AlB3P4 (space group P-43m)
functional: LDA
calculated band gap Eg: 0.89 eV

Re2FeCu (space group Pmm2)
functional: vdW-DF-cx
calculated band gap Eg: 0.00 eV

WMoTe4 (space group C2/m)
functional: HSE06@PBE
calculated direct band gap: 1.417 eV

Ti3Mn3InSb (space group Amm2), +1.6% (001) biaxial strain
functional: PBEsol
remark: doubtful
cell length a: 4.519 Å
lattice parameter b: 6.260 Å
cell parameter along the c axis: 8.889 Å
crystallographic density Dx: 7.198 g/cc
avg. NN distance rNN: 2.531 Å
shortest Ti–X distance (X in the first shell): 2.419 Å

TiNbO4 (space group I-4m2)
functional: PBEsol
density of states N(E) averaged over approximately EF ± 0.2 eV: 0.610 states/eV per atom
electron spin polarization in an energy window around EF: 67.91 %
largest local magnetic moment (spin contribution): 0.344 μ_B

CoPdCu (space group P-3m1), -0.75% (0001) biaxial strain
functional: PBEsol
magnetic moment: 0.65 μ_B/atom

La3ScO6 (space group R3), -0.8% (0001) biaxial strain
functional: PBEsol
volume: 17.0 Å³/atom

HfZrWC (space group P-6m2), [0001] axis strained uniaxially by -2%
functional: r2SCAN
volume: 16.2 Å³/atom

BaCuNiSb2 (space group I-4m2)
functional: MACE-MPA-0 (machine-learned potential)
wavenumber of the lowest-lying optical phonon at the Brillouin zone centre (negative if imaginary): -57.55 cm^-1

MnCrO4, sheet, on the lattice of FeCrO4
functional: WC
remark: doubtful
largest local magnetic moment (spin contribution): 2.750 μ_B

wurtzite aluminum arsenide (space group P63mc), -2% (10-10) biaxial strain
functional: PBEsol
calculated direct band gap: 1.510 eV
observed: unstrained AlAs (F-43m): smallest direct gap = 3.0 eV (approximate)

LaTaO4 (lanthanum tantalate) (space group I-4m2)
functional: PBE
volume: 16.5 Å³/atom
observed: LaTaO4 (Cmc21): volume = 13.72 Å³/atom (diffraction)

NaMgHBr2 (space group Pmmm), 0.5 GPa
functional: PBEsol
calculated band gap Eg: 3.53 eV

LiCdFeF6 (space group P-31c)
functional: PBE+U
cell length a: 5.204 Å
cell parameter along the c axis: 9.731 Å
observed: a = 5.118, c = 9.543 Å (LiCaAlF6 type)

high tridymite (silica), +0.8% (10-10) biaxial strain
functional: r2SCAN
average in-plane normal stress (+ tensile, − compressive): 1.966 GPa

WReS4, sheet
functional: LDA
density of states N(E) averaged over approximately EF ± 0.2 eV: 0.538 states/eV per atom